DFT results

| crystal | symmetry | system | experiment | functional | remark | maximum zone-center phonon frequency (no LO-TO splitting) [cm-1] |
|---|---|---|---|---|---|---|
| PdPt3Sn4Ti4 | P-43m, no. 215 | - | - | PET-MAD-S 1.6 (machine-learned potential) | without LO-TO splitting | 250 |
| TaNbCN | P3m1 | -3.6% biaxial strain in the (10-10) plane | - | DFT (r2SCAN) | without LO-TO splitting | 692 |
| B2NSb | P-6m2, no. 187 | - | - | DFT (LDA) | without LO-TO splitting | 1096 |
| BiSbSe3 | R3m, no. 160 | - | - | PBE+D3(BJ) | without LO-TO splitting | 193 |
| Al4BaHf | F-43m, no. 216 | - | - | MACE-MPA-0 (machine-learned potential) | without LO-TO splitting | 325 |
| AlP2Sc | P3m1, no. 156 | - | - | DFT-PBE | without LO-TO splitting | 384 |
| Na2La2O3Se | Imm2 | - | - | MACE-MPA-0 (machine-learned potential) | without LO-TO splitting | 418 |
| GeSi5Sn2 | Cmm2, no. 35 | - | - | GFN1-xTB (tight binding) | without LO-TO splitting | 467 |
| wurtzite GaP | P63mc | +1% uniaxial strain along [11-20], other dimensions held | unstrained GaP (F-43m): highest zone-centre phonon 366 cm⁻¹ (300 K, infrared reflectivity) | DFT-PBEsol | without LO-TO splitting | 363 |
| CoNiPt | P3m1, no. 156 | - | - | EAM (force field) | without LO-TO splitting | 278 |
| CsCl-type AgLa | Pm-3m, no. 221 | (001) biaxial strain, ε = -1% | - | DFT-PBE | without LO-TO splitting | 96 |
| O4SiSn | P321, no. 150 | - | - | SevenNet-0 (machine-learned potential) | without LO-TO splitting | 1124 |
| tausonite (STO) | - | pressure: 10 GPa | SrTiO3 (cubic perovskite, Pm-3m) at ambient pressure: highest zone-centre phonon 546 cm⁻¹ (earlier experimental reports) | DFT-PBEsol | without LO-TO splitting | 593 |
| AlGaIn2O6 | P-6m2, no. 187 | pressure: 2 GPa | - | DFT (r2SCAN) | without LO-TO splitting | 751 |
| MoSi6W2 | C222, no. 21 | - | - | PET-OMAD-S (machine-learned potential) | without LO-TO splitting | 411 |
| spinel lithium molybdate | - | - | - | DFT-PBE | without LO-TO splitting | 876 |
| TaNbC2 | P-6m2 | - | - | PET-OMAD-S (machine-learned potential) | without LO-TO splitting | 675 |
| silicon (Si) | P63/mmc, no. 194 | - | Si (Fd-3m): highest zone-centre phonon 523 cm⁻¹ (298 K, Raman scattering) | DFT-PBE | without LO-TO splitting | 250 |
| beta-sodium disulfide | P63/mmc, no. 194 | (11-20) in-plane biaxial strain of +3%, no out-of-plane cell relaxation | unstrained NaS (P63/mmc): highest zone-centre phonon 450 cm⁻¹ (powder, Raman) | DFT-PBEsol | without LO-TO splitting | 437 |
| Ge2MgO5Zr | P3m1, no. 156 | (0001) biaxial strain, ε = +1.5% | - | r²SCAN+rVV10 | without LO-TO splitting | 695 |
| Al9Ni | P-6m2, no. 187 | - | - | MACE-MPA-0 (machine-learned potential) | without LO-TO splitting | 307 |
| Al3As2P | I-4m2, no. 119 | - | - | DFT-PBE | without LO-TO splitting | 416 |
| Al2AsP | R3m, no. 160 | under uniaxial strain of -1.5% in the [1-100] direction, other dimensions fixed | - | DFT-PBEsol | without LO-TO splitting | 423 |
| Li4Mn3NiO8 | R-3m, no. 166 | - | - | PET-OMat-S (machine-learned potential) | not the ground state; without LO-TO splitting | 554 |
| disilicon dinitride oxide (Si2N2O) | Cmc21, no. 36 | - | - | MACE-MPA-0 (machine-learned potential) | without LO-TO splitting | 1030 |
| Si5Sn | P3m1, no. 156 | (0001) biaxial strain, ε = -1% | - | GFN1-xTB (tight binding) | without LO-TO splitting | 470 |
| RuAsP | Pmn21 | -2.25% uniaxial strain along [001] | - | DFT-PBEsol | without LO-TO splitting | 472 |
| Ni3Pt5 | Cmm2, no. 35 | - | - | MACE-MPA-0 (machine-learned potential) | without LO-TO splitting | 212 |
| F6FeK2Li | P-3m1, no. 164 | - | - | SevenNet-0 (machine-learned potential) | without LO-TO splitting | 537 |
| wurtzite AlN | P63mc | on the lattice of GaN | AlN (F-43m): highest zone-centre phonon 646 cm⁻¹ (film, infrared spectroscopic ellipsometry) | SevenNet-0 (machine-learned potential) | without LO-TO splitting | 634 |
| AgMo | P21/m, no. 11 | - | - | EAM (force field) | doubtful; without LO-TO splitting | 190 |
| Ge3Sn | P-4m2, no. 115 | - | - | DFT-PBE | without LO-TO splitting | 243 |